First-principles data

Within r2SCAN+rVV10, a sheet of ZrSnS4 (C2/m) (3 layers) is found to have an E_vac − E_VBM of 6.87 eV.
Within DFT-PBE, Na₅Cl₃Br₂(100) (C2/m) (t_film = 9.1 Å) is found to have an electron affinity of 2.07 eV.
Within DFT (LDA), GaAl₂P₂N(100) (Imm2) (t_film = 7.2 Å) is found to have an electron affinity of 4.81 eV.
A neutral arsenic vacancy in In₃P₂As (I4̄m2) (pure-element reservoirs, 30-atom supercell) was studied in SevenNet-l3i5+D3(BJ) (machine-learned potential), where its defect formation enthalpy ΔH_f equals 1.98 eV.
BaTiNi₂Sb₂(112̄0) (R3m) (t_film = 4.3 Å) was studied in DFT-PBE, where its calculated band gap E_g equals 0.37 eV.
Zn₄SO₃ (P4̄3m) was studied in SevenNet-0 (machine-learned potential), where its atomic volume equals 14.1 Å³/atom.
Within DFT (LDA), a neutral aluminum vacancy in InGa₂AlSb₄ (Pmm2) (pure-element reservoirs, 32-atom supercell) (remark: doubtful: it includes the strain energy of another functional's geometry) is found to have a defect formation enthalpy ΔH_f of 2.50 eV.
Within rev-vdW-DF2, δ-AuSn(112̄0) (t_film = 8.6 Å) is found to have a work function φ of 4.60 eV.
Within DFT-r2SCAN, wurtzite InAs (P63mc) is found to have a calculated band gap E_g of 0.18 eV. Experiment gives InAs (wurtzite, P63mc) a band gap of 0.44 eV (nanostructure, 300 K, polarized photocurrent spectroscopy).
The (001) surface of Pt2Al9 (P21/c) (4.4 Å film) was studied in DFT-PBEsol, where its specific surface energy equals 1.48 J/m^2.
Mg2CdZnO4 (Amm2) was studied in DFT-PBE, where its enthalpy of formation equals -1.87 eV/atom.
Within DFT-PBE, Pb substituting for Bi in NiAs-type NiBi (P63/mmc) (1 in 16) is found to have a N(E) within ~0.4 eV of E_F of 0.601 states/eV per atom.
Within DFT-PBEsol, W₃Mo₂(110) (C2/m) (t_film = 4.2 Å) is found to have a mean nearest-neighbour distance of 2.469 Å, a distance between the top and bottom atomic planes of the slab of 2.932 Å and a minimum interatomic distance of 2.430 Å.
ilmenite nickel(II) titanate(0001) (R3̄) (t_film = 13.8 Å) was studied in MACE-MPA-0 (machine-learned potential), where its specific surface energy equals 1.88 J/m^2.
Within DFT-r2SCAN, a (001) film of NiS (about 14 Å thick, with O for the outermost S) is found to have a N(E) within ~0.2 eV of E_F of 0.545 states/eV per atom, a spin polarization ratio near the Fermi energy of -44.73 % and a highest spin moment of any atom of 1.315 μ_B.
A neutral Te vacancy (next to 3 Hg and 1 Zn) in HgZnTe2 (R3m) (under +2.4% of biaxial strain in the (0001) plane ({111} on the underlying cubic axes), 28-atom cell, from the pure elements) was studied in DFT (LDA) (remark: doubtful: it includes the strain energy of another functional's geometry), where its defect formation enthalpy ΔH_f equals 2.30 eV.
A neutral sulfur vacancy in Ga₄Se₃S (P3m1) (pure-element reservoirs, 32-atom supercell) was studied in PBE+D3(BJ), where its defect formation enthalpy ΔH_f equals 3.35 eV.
Within GFN1-xTB (tight binding), Al₃GaP₄ (Pm) is found to have an atomic volume of 21.7 Å³/atom.
A freestanding sheet of BiSbTe₃ (C2/m) (1-layer-thick film) was studied in DFT-HSE06, where its electron affinity equals 4.20 eV.
Within DFT-HSE06, HgZnSe₂ (R3m) is found to have a calculated minimum direct energy gap of 0.736 eV.
Within MACE-MPA-0 (machine-learned potential), PtNiGe₂(010) (P2₁/m) (t_film = 3.6 Å) is found to have a specific surface energy of 0.90 J/m^2.
Within DFT-PBEsol, body-centered cubic tungsten is found to have a N(E) within ~0.4 eV of E_F of 0.487 states/eV per atom.
Sr3Ge2As4 (P21/c) was studied in DFT-PBEsol, where its enthalpy of formation equals -0.80 eV/atom.
PtNiGeSi(010) (P2₁/m) (t_film = 5.3 Å) was studied in DFT-PBEsol, where its specific surface energy equals 1.67 J/m^2.
Within DFT-r2SCAN, Rb₂SbCl₆(111) (Fm3̄m) (t_film = 11.7 Å) is found to have a calculated band gap E_g of 0.00 eV.
The (100) surface of MgGeO3 (C2/m) (6.2 Å film) was studied in DFT-PBE (remark: doubtful: it includes the strain energy of another functional's geometry), where its specific surface energy equals 0.19 J/m^2.
Within DFT-PBE, the (11-20) surface of KTiS2 (R-3m) (3.7 Å film) is found to have an electron affinity of 3.03 eV.
Ge₂Si (Pmn2₁) was studied in PET-OMAD-S+D3(BJ) (machine-learned potential), where its enthalpy of formation equals 0.01 eV/atom.
Within PBE+D3, SiGe₂N₄(010) (P2₁/m) (t_film = 7.6 Å) is found to have an E_vac − E_VBM of 5.91 eV.
W3MoS6Se2 (Cm) was studied in DFT-HSE06, where its calculated minimum direct energy gap equals 2.073 eV.
A germanium-for-arsenic substitution in Th₄AsP₃ (Im3̄m) (1 out of 4) was studied in DFT-r2SCAN, where its N(E) within ~0.4 eV of E_F equals 0.657 states/eV per atom.
A freestanding sheet of TiSSe (P3m1) (number of layers: 4) was studied in PBE+D3(BJ) (remark: doubtful), where its work function φ equals 5.51 eV.